Computed values

Mg3SeTe2 in C222 by PET-OMat-S (machine-learned potential) => V/N 28.1 Å³/atom
orthorhombic HfNbSi4Ti2 in Pmmm, +0.8% (100) biaxial strain by PET-OMat-S (machine-learned potential) => V/N 16.0 Å³/atom
trigonal MgO2Zn in P3m1, -0.5% (0001) biaxial strain by PW91 => theoretical direct band gap 1.702 eV; vs experiment: MgO2Zn (alloy, P63mc): band gap 4.5 eV (film)
orthorhombic AuIr2Mn in Pmm2 by r2SCAN meta-GGA (remark: not the ground state; doubtful: it includes the strain energy of another functional's geometry) => ΔHf -0.04 eV/atom
rhombohedral Al8C4OS3 in R3m, +1.5% (0001) biaxial strain by DFT (PBEsol) => V/N 15.2 Å³/atom
TiPtSi in Pnma, -4.5% biaxial strain in the (001) plane, other dimensions held by DFT (PBEsol) => average nearest-neighbour interatomic distance 2.395 angstrom, minimum first-shell distance around Pt 2.335 angstrom, distance from platinum to the furthest atom in its first coordination sphere 2.962 angstrom
SnC in F-43m, on the lattice of WC by DFT (PBE) (remark: without LO-TO splitting) => maximum zone-center phonon frequency (no LO-TO splitting) 711 cm-1
cubic Bi2Hg3 in Pn-3m by DFT (PBEsol) (remark: doubtful) => density of electronic states g(E) within roughly 0.2 eV on either side of the Fermi level 0.573 states/eV per atom
trigonal Mo4S3Te5 in P3m1 by rVV10 => bulk modulus K 47 GPa
tetragonal Au2BaMn in P4/mmm, +0.5% (110) biaxial strain by DFT (PBEsol) => V/N 22.2 Å³/atom
CsCl-type AuMg, at 10 gigapascals by EAM (force field) => V/N 17.6 Å³/atom; vs experiment: AuMg (Pm-3m) at ambient pressure: volume 17.48 Å³/atom (diffraction)
SnCdSTe in R3m, on the lattice of SnGeSTe by rev-vdW-DF2 => average nearest-neighbour interatomic distance 2.883 angstrom, ⟨dNN⟩ (Cd site, 6-fold coordination) 2.919 angstrom
cubic AlCNi3 in Pm-3m by DFT (PBEsol) => density of electronic states g(E) within roughly 0.2 eV on either side of the Fermi level 0.405 states/eV per atom
CdI2-type magnesium dibromide, -0.5% (0001) biaxial strain by r2SCAN meta-GGA => theoretical band-gap energy 5.17 eV; vs experiment: unstrained MgBr2 (P-3m1): band gap 8.2 eV
GaNbS2Se2, sheet by PBEsol+SOC (remark: doubtful) => electron affinity 5.35 eV
rhombohedral Mg3O7Zn4 in R3m, R3m ordering, 14% unlike pairs by DFT (PBEsol) => ΔHf -1.99 eV/atom
KAuH2O2 in Pm by DFT (PBEsol) => V/N 12.8 Å³/atom
FeCoNi2 in Fm-3m by MACE-MPA-0 (machine-learned potential) (remark: without LO-TO splitting) => maximum zone-center phonon frequency (no LO-TO splitting) 223 cm-1
MnSe in Cmc21 by BLYP+U => maximum spin magnetic moment on a single atom 4.472 μ_B
alpha-quartz SiO2 in P3221 by r2SCAN meta-GGA => ΔHf -3.06 eV/atom; vs experiment: formation enthalpy -910.94 kJ/mol (alpha, 298 K)
trigonal AsB3Ga3N5 in P3m1, -2.4% (0001) biaxial strain by PBE+D3(BJ) => strain perpendicular to the (0001) plane 0.157 %
orthorhombic O5TiW in Amm2, under uniaxial strain of -1.6% in the [010] direction by DFT-LDA => unit-cell edge length a 3.745 angstrom, cell length b 3.720 angstrom, unit-cell parameter c 12.67 angstrom, calculated density 5.865 g/cm3, average nearest-neighbour interatomic distance 1.867 angstrom, minimum first-shell distance around W 1.803 angstrom
orthorhombic Mn2O8SSe in Amm2, (100)-layered antiferromagnetic order by r2SCAN meta-GGA => calculated density 3.853 g/cm3, average nearest-neighbour interatomic distance 1.650 angstrom
anatase-type tin(IV) oxide in I41/amd by DFT (PBEsol) (remark: without LO-TO splitting) => maximum zone-center phonon frequency (no LO-TO splitting) 722 cm-1; vs experiment: SnO2 (rutile, P42/mnm): highest zone-centre phonon 779.2 cm⁻¹ (powder, Raman)